First-principles data

Compound & Symmetry & Case & Theory & Result & measured \\
\hline
monoclinic MgTiNi$_{2}$Si$_{2}$ & No. 11 & - & r²SCAN & magnetic moment 0.00 μ_B/atom & - \\
tetragonal SrAgAl$_{2}$Si & No. 107 & - & GGA-PBE & mean atomic volume 20.9 Å³ per atom & - \\
hexagonal CaCu$_{4}$Ga & No. 187 & - & the RPA on formation and cohesion (on PBEsol's orbitals) & E$_{coh}$ (RPA) 3.05 eV/atom; compound formation energy from RPA total energies -0.21 eV/atom & - \\
BaMnZnP2 & P42/mmc & - & r²SCAN & max. atomic moment 3.77 Bohr magnetons; μ$_{0M}$ 0.00 T; energy of the lowest non-ferromagnetic order relative to the ferromagnetic state -279 meV per magnetic atom & - \\
double perovskite Ba2MnWO6 & Fm-3m & - & HSE & max. atomic moment 4.25 Bohr magnetons; μ$_{0M}$ 0.00 T & ordered moment = 4.5 μB (for Mn, give or take 0.1, at 2 K, by neutron diffraction, on a powder) \\
KVMoO6 & P21 & - & r²SCAN+rVV10 & modulus of rigidity 28 GPa; elastic modulus 71 GPa & - \\
MnNbCl6 & C2/c & - & PBEsol+DMFT at 600 K, paramagnetic & largest DMFT instantaneous on-site magnetic moment (z component) 4.85 Bohr magnetons; maximum persistent local magnetic moment along one axis in the paramagnetic state (DMFT) 4.8 Bohr magnetons & - \\
orthorhombic Cs$_{3}$GaPb$_{4}$ & No. 36 & - & DD-r²SCANH with spin-orbit coupling & bandgap difference (lowest direct − fundamental, DD-r2SCANH) 0.00 eV & - \\
orthorhombic potassium cyanide & No. 38 & - & r²SCAN & ΔE$_{f}$ -0.34 eV/atom & KCN (Fm-3m): formation enthalpy = -113 kJ/mol (298 K) \\
trigonal NaLiMnO$_{2}$ & No. 156 & - & r²SCAN & max. atomic moment 3.85 Bohr magnetons; μ$_{0M}$ 0.00 T; energy of the lowest non-ferromagnetic order relative to the ferromagnetic state -164 meV per magnetic atom & - \\
orthorhombic Sr$_{2}$Cu$_{3}$O$_{5}$ & No. 65 & - & r²SCAN+rVV10 & density 5.71 g/cm³; signed distance to the hull of all other phases (positive above) 6 meV atom⁻¹; E$_{coh}$ per atom 4.80 eV/atom & - \\
orthorhombic LiVF$_{3}$ & No. 30 & - & r²SCAN+rVV10 & max. atomic moment 2.16 Bohr magnetons; μ$_{0M}$ 0.00 T; energy of the lowest non-ferromagnetic order relative to the ferromagnetic state -98 meV per magnetic atom & - \\
tetragonal SrAu$_{2}$Al$_{2}$ & No. 129 & - & GGA-PBE & density 8.18 g/cm³; signed distance to the hull of all other phases (positive above) -20 meV atom⁻¹; E$_{coh}$ per atom 3.57 eV/atom; density of states at the Fermi energy 0.48 per eV per atom & - \\
tetragonal Sr$_{2}$RhTaO$_{6}$ & No. 87 & - & r²SCAN & magnetic moment 0.00 μ_B/atom & - \\
half-Heusler ThPtSn & - & - & r²SCAN & modulus of rigidity 46 GPa; elastic modulus 122 GPa & - \\
rhombohedral sodium lutetium sulfide & No. 166 & - & GGA-PBE & density 4.94 g/cm³; signed distance to the hull of all other phases (positive above) -154 meV atom⁻¹; E$_{coh}$ per atom 4.67 eV/atom & - \\
monoclinic Pt$_{2}$GeSiTe$_{2}$ & No. 4 & - & r²SCAN+rVV10 & theoretical band-gap energy 0.27 eV & - \\
orthorhombic K$_{2}$NbClF$_{6}$ & No. 42 & - & PET-MAD, harmonic (on a structure that the potential relaxed and DFT didn't) & minimum optical mode frequency at Γ from a machine-learning force field (MLFF, imaginary modes negative) 59 cm⁻¹; MLIP highest zone-center phonon frequency without the non-analytical correction 610 cm⁻¹; MLIP-predicted frequency of the softest cell-doubling mode (negative for an unstable mode) 31 cm⁻¹; MLIP minimum phonon frequency ω$_{min}$ (negative if imaginary, otherwise 0) 0 cm⁻¹; highest phonon wavenumber calculated with a machine-learning force field 626 cm⁻¹; mean phonon frequency ⟨ω⟩ (MLIP) 251 cm⁻¹ & - \\
orthorhombic YCd$_{2}$ & No. 65 & - & r²SCAN & modulus of rigidity 22 GPa; elastic modulus 59 GPa & - \\
UO & R-3m & - & r²SCAN+U & density 13.55 g/cm³; density of states at the Fermi energy 0.34 per eV per atom & UO (rock salt, Fm-3m): density = 14 g/cm³ (from lattice constant 4.93 A) \\
monoclinic NaAgS & No. 12 & - & HSE & theoretical band-gap energy 2.97 eV & - \\
BaBe(PO4)F & Cc & - & r²SCAN & mean atomic volume 12.5 Å³ per atom & BaBe(PO4)F (P1): volume = 12.49 Å³/atom (diffraction) \\
Th3B2C3 & P2/m & - & r²SCAN & mean atomic volume 16.2 Å³ per atom & - \\
NaZn2InS4 & P-3m1 & - & r²SCAN & magnetic moment 0.00 μ_B/atom & - \\
tetragonal Bi$_{2}$ThO$_{4}$F$_{2}$ & No. 141 & - & r²SCAN+rVV10 & mean atomic volume 14.4 Å³ per atom & - \\
LiTiReAs & F-43m & - & r²SCAN & max. atomic moment 0.29 Bohr magnetons; μ$_{0M}$ 0.12 T; Fermi-level spin polarization magnitude 42 %; energy of the lowest non-ferromagnetic order relative to the ferromagnetic state 10.3 meV per magnetic atom & - \\
cubic Nb$_{2}$ReRu & No. 225 & - & GGA-PBE & mean atomic volume 16.2 Å³ per atom & - \\
Sr5Fe6O18 & R3m & - & r²SCAN & mean atomic volume 11.8 Å³ per atom & - \\
orthorhombic BaCuFeS$_{3}$ & No. 40 & element: Fe & PBEsol+U+V & average linear-response Hubbard U 6.15 eV; average metal–ligand intersite Hubbard V from linear response 0.63 eV; PBEsol+U+V d-orbital weight at the VBM 39 % & - \\
HgSiH4 & P21/m & - & HSE & theoretical smallest direct band-gap energy E$_{g}$,dir 3.99 eV & - \\
tetragonal Na$_{2}$Mn$_{2}$OSe$_{2}$ & No. 139 & - & r²SCAN & magnetic moment 0.00 μ_B/atom & - \\
orthorhombic BaCo$_{2}$O$_{3}$ & No. 44 & - & r²SCAN+U+rVV10 & magnetic moment 0.00 μ_B/atom & - \\